Calculated properties

| Crystal | Symmetry | Case | Functional | Remark | Result | measured |
|---|---|---|---|---|---|---|
| Fe2AsBr | P3m1 | at 4 GPa | DFT-LDA | - | electronic DOS g(EF) 1.310 states/eV per atom; mean magnitude of the group velocity on the Fermi surface 0.839 10⁵ m/s; largest on-site spin moment 1.785 μ_B | - |
| dolomite-type MgCdC2O6 | R-3, no. 148 | sheared by +3.6% between the [1-100] and [0001] axes | DFT (PBE) | without LO-TO splitting | maximum zone-center phonon frequency (no LO-TO splitting) 1398 cm^-1 | - |
| FePt | Imm2 | +3.6% shear strain between [100] and [010] | MEAM (force field) | - | elastic strain energy 5.063 meV atom⁻¹; shear stress τ 3.370 GPa | - |
| ZnO | F-43m | +2% biaxial strain in the (111) plane, other dimensions held | Tersoff (force field) | without LO-TO splitting | maximum zone-center phonon frequency (no LO-TO splitting) 630 cm^-1 | unstrained ZnO (P63mc): highest zone-centre phonon = 551.7 cm⁻¹ (single crystal, 10 K, inelastic neutron scattering) |
| cubic PbTiO3 | Pm-3m | - | TASK | - | calculated energy gap 2.4 eV | - |
| TaSbSe5 | I4mm | - | r2SCAN meta-GGA | doubtful: it includes the strain energy of another functional's geometry | ΔHf 0.0 eV atom⁻¹ | - |
| L12 AuCu3 | Pm-3m, no. 221 | under 4 GPa | DFT (PBEsol) | - | density of states within about 0.2 eV of the Fermi energy 0.248 states/eV per atom; Drude ħω_p (rms average over x, y and z) 7.256 eV; orientationally averaged ρλ figure of merit 9.544 10⁻¹⁶ Ω m² | - |
| Y6ScGaN8 | C2/m, no. 12 | - | DFT (PBEsol) | - | ΔHf -1.6 eV atom⁻¹ | - |
| TiGe3O8 | Immm, no. 71 | - | SevenNet-l3i5+D3(BJ) (machine-learned potential) | - | average volume per atom 10 A^3/atom | - |
| MnVO3 | R-3 | at 3 GPa | HSEsol | - | largest on-site spin moment 3.996 μ_B | - |
| WMoS3Te | P2_1/m, no. 11 | - | r2SCAN+rVV10 | - | directionally averaged hole effective mass (harmonic mean) 0.983 m_0 | - |
| ordered Cd0.5Zn0.5O | Pmc2_1, no. 26 | - | PET-OMat-S (machine-learned potential) | - | softest optical mode frequency at q = 0 (negative if unstable) 55.09 cm^-1 | - |
| MgSnAs2 | Ima2 | - | r2SCAN meta-GGA | doubtful: it includes the strain energy of another functional's geometry | ΔHf -0.1 eV atom⁻¹ | - |
| WMoAl10 | P312 | - | DFT (PBE) | - | density of states within about 0.4 eV of the Fermi energy 0.191 states/eV per atom | - |
| In2AlAsSb2 | Imm2, no. 44 | (100) in-plane biaxial strain of +1.2% | PBE+D4 | - | average volume per atom 31 A^3/atom | - |
| Fe | Fm-3m, no. 225 | - | revPBE | doubtful | K0 271 GPa | Fe (phase not stated): bulk modulus = 172.1 GPa (80 K) |